r²SCAN+rVV10 run on Ba2CsI5 (#14) finished: total magnetic moment per atom = 0.00 μB per atom
r²SCAN run on OSc3V (#123) finished: formation energy per atom = -1.22 eV/atom
r²SCAN's bands fitted to HSE06's (with spin-orbit coupling) run on CdCu2S4Si (#121), temperature: 600, bands: hse06, doping: 21 finished: HSE06+SOC band gap of the bands used (negative for band overlap) = 2.29 eV
r²SCAN+rVV10 run on (111)-oriented Br4Sb surface (#227) finished: surface energy per unit area = 0.04 J/m2
HSE06 run on GaSe (Fd-3m) finished: volume per atom = 50.3 Å³ per atom; vs experiment: GaSe (P63/mmc): volume = 24.13 Å³/atom (diffraction)
r²SCAN+DMFT at 600 K with no U on the anions and a fixed double counting run on NaCoAs (P4/nmm), double counting: fixed, bands: r2scan, kelvin: 600, wavelength: 5000 finished: paramagnetic gap from the DMFT optics calculation = 0.0 eV, DMFT reflectance at 5000 nm = 87 %, optical absorption coefficient α at λ = 5000 nm (DMFT) = 29.3 per μm, conductivity spectral weight from 0 to 0.5 eV in DMFT, normalised to its band-theory value = 88 %, solar-weighted absorptance of a smooth, flat surface from dynamical mean-field theory = 57 %, T_vis of a 10 nm metal film from DMFT = 59 %
r²SCAN+rVV10 run on (110)-oriented LaSSn surface (#129) finished: work function φ = 3.17 eV
r²SCAN run on C3Mo2Ti2 (#166) finished: compression modulus = 276 GPa
r²SCAN run on ScRh3Ga2 (Cmmm) finished: r2SCAN λ⟨ω²⟩ with spin-orbit correction where applied = 74 meV², Allen-Dynes logarithmic average frequency ωln (r2SCAN, any SOC correction included) = 9.9 meV
r²SCAN+D4 run on tellurium(IV) oxide (TeO2) (#29) finished: volume per atom = 14.9 Å³ per atom; vs experiment: TeO2 (P41212): volume = 14.70 Å³/atom (diffraction)
r²SCAN run on CaH4Y (#123) finished: ρ = 2.99 g/cm3, energy relative to competing phases = 34 meV atom⁻¹, density of states at the Fermi level = 0.25 per eV per atom
r²SCAN+rVV10, harmonic run on FMoO2 (#152) finished: lowest Γ-point optical phonon frequency (r2SCAN, negative if imaginary) = 132 cm^-1, highest zone-centre mode frequency from r²SCAN, neglecting LO–TO splitting = 827 cm^-1, lowest cell-doubling phonon frequency (r2SCAN, negative if imaginary) = 32 cm^-1, frequency of the most unstable phonon mode from r2SCAN (negative, or 0 if all modes are stable) = 0 cm^-1, maximum phonon frequency (r2SCAN) = 912 cm^-1, mean vibrational frequency from the r²SCAN functional = 367 cm^-1
r²SCAN run on Ca3NdO4 (Pm-3m) finished: ρ = 4.73 g/cm3, energy relative to competing phases = 76 meV atom⁻¹, density of states at the Fermi level = 0.18 per eV per atom
Slack's formula on r²SCAN's elastic constants run on C3Ca2MgO9 (#9) finished: κ_lat at room temperature from Slack's equation = 2.3 W m⁻¹ K⁻¹
AMSET without the carriers' screening of phonons (r²SCAN's bands fitted to HSE06's, with spin-orbit coupling) run on AuInTe4Zn2 (#31) finished: p-type carrier mobility at 600 K computed with AMSET = 36 cm2/V·s, maximum p-type power factor at 600 K from AMSET = 13.3 μW/(cm K²), thermoelectric power from AMSET for 10¹⁹ holes/cm³ at 600 K = 342 μV K⁻¹, maximum p-type thermoelectric figure of merit at 600 K (assumed κL) = 0.51, hole drift mobility along the second-best axis at T = 600 K from AMSET = 33 cm2/V·s, inverse hole lifetime due to polar phonons in the impurity-free crystal at 600 K = 81.3 per ps
r²SCAN+rVV10 run on Tl2ReTcS4 (P1) finished: formation energy per atom = -0.60 eV/atom
r²SCAN+rVV10 run on (131)-oriented MgO3Pd surface (#12) finished: surface energy per unit area = 1.49 J/m2
HSE06 run on IrPt2Se5Te (#10) finished: computed Eg = 0.33 eV
r²SCAN run on ZnAl2Zr7N11 (Cm) finished: formation energy per atom = -1.65 eV/atom
strained cells' levels (r²SCAN, without spin-orbit coupling) run on GePbSn2Te4 (#6) finished: deformation potential constant E1 for electrons = 4.1 eV
r²SCAN run on (103)-oriented LaLu3Pd2 surface (#123) finished: work function φ = 3.32 eV
HSE06+D3 run on SrC2 (Cmce) finished: computed Eg = 2.90 eV
HSE06 run on Ir2Rh (#62) finished: total magnetic moment per atom = 0.00 μB per atom
r²SCAN+U run on Cu2O4Y (#15) finished: formation energy per atom = -1.93 eV/atom
AMSET without the carriers' screening of phonons (r²SCAN's bands fitted to HSE06's, with spin-orbit coupling) run on Au4O5W (#82), temperature: 600, bands: hse06, carriers: holes, doping: 19 finished: thermoelectric power from AMSET for 10¹⁹ holes/cm³ at 600 K = 533 μV K⁻¹
r²SCANh run on Sb2TiZn (#122) finished: total magnetic moment per atom = 0.00 μB per atom
r²SCAN+rVV10 run on InOsRuTa (#216) finished: compression modulus = 263 GPa
r²SCAN+U run on AcO4V (#14), temperature: 600 finished: lattice thermal conductivity along the c axis at 600 K (BTE, r2SCAN+U) = 1.66 W m⁻¹ K⁻¹
r²SCAN run on FeS4V2 (#12) finished: volume per atom = 16.6 Å³ per atom
r²SCAN run on SrTe3Y2 (#71) finished: width of the transparency window above the lowest plasmon = 0.00 eV, width of the photon-energy range with indefinite permittivity = 0.00 eV, C* (CIE L*C*h) = 18, lightness L* = 39, color coordinate a* = 12, CIE b* = -13
r²SCAN run on Nb3C2H (#71) finished: formation energy per atom = -0.61 eV/atom
r²SCAN+U run on Bi8Cr3Fe5O24 (#1) finished: ρ = 8.50 g/cm3, energy relative to competing phases = 22 meV atom⁻¹